Calculated properties

crystal & symmetry & case & method & result & lab value \\
\hline
Er2ZnGe4 & Amm2 & - & r²SCAN+rVV10 & heat of formation -0.54 eV per atom & - \\
(101)-oriented Tl2GeS3 surface & P-1 & - & DFT (r2SCAN) & surface energy σ 0.11 J/m² & - \\
(201)-oriented Pd5Al3 surface & Pbam & - & DFT (r2SCAN) & surface energy σ 1.51 J/m² & - \\
LaGeBi & Cmcm & - & r²SCAN, from the optical spectrum & ħω_p (Drude) 4.79 eV & - \\
1:2 ordered perovskite Ba3MgTa2O9 & - & - & DFT (r2SCAN) & average volume per atom 13.7 A^3/atom & volume = 13.65 Å³/atom (diffraction) \\
(211)-oriented La2InGe2 surface & P4/mbm & - & r²SCAN+rVV10 & vacuum work function 3.45 eV & - \\
AlTaO4 & Pbcn & - & hybrid DFT (HSE06) & ion-clamped dielectric constant 4.24; min ω_opt(Γ) 90 1/cm; maximum phonon frequency ω_max at Γ (with NAC) 879 1/cm & - \\
Zn3BeO4 & I-42m & light: 220, lifetime: 1, gap: HSE06, bands: semilocal & AMSET (on r²SCAN's bands) & electron mobility in the cell 219.8 cm2/V·s; hole mobility (μ_h) of the cell's absorber 13.6 cm2/V·s & - \\
CaHoV2O6 & P2_1 & - & r²SCAN+U & bulk modulus K 195 GPa & - \\
BaZn2O3 & Immm & - & r²SCAN+rVV10 & bulk modulus K 133 GPa & - \\
defect chalcopyrite ZnGa2S4 & - & - & DFT (r2SCAN) & largest principal value of the r2SCAN BTE lattice thermal conductivity tensor at 300 K 18.26 W/mK & - \\
Mg3TeO6 & R-3 & - & DFT (r2SCAN) & lattice thermal conductivity along the a axis at 300 K from the Boltzmann transport equation with r2SCAN 8.42 W/mK; lattice thermal conductivity along the b axis at 300 K (BTE, r2SCAN) 8.42 W/mK; c-axis lattice thermal conductivity at 300 K from the Boltzmann transport equation with r2SCAN 8.41 W/mK; phonon mean-free-path at a normalised accumulated thermal conductivity of 0.5 at 300 K (Peierls–Boltzmann equation, r²SCAN) 45.4 nm; lattice contribution to the thermal conductivity at 300 K (directional average, single isotope per element, r2SCAN + BTE) 8.52 W/mK; four-phonon contribution to the total scattering rate of heat-carrying phonons at 300 K (BTE, r2SCAN) 4.8 % & - \\
SnB4S7 & Pmn2_1 & - & an optimally tuned hybrid with spin-orbit coupling & calculated energy band gap 3.26 eV & - \\
Ca2ZnSi & P2_1/m & - & DFT (r2SCAN) & average volume per atom 24.7 A^3/atom & - \\
Ag3Cu3P2S8 & P1 & - & r²SCANh, of the electrons alone, at long wavelengths & birefringence 0.071; index of refraction 2.584 & - \\
(102)-oriented MoCoB2 surface & Pnma & - & DFT (r2SCAN) & surface energy σ 2.95 J/m² & - \\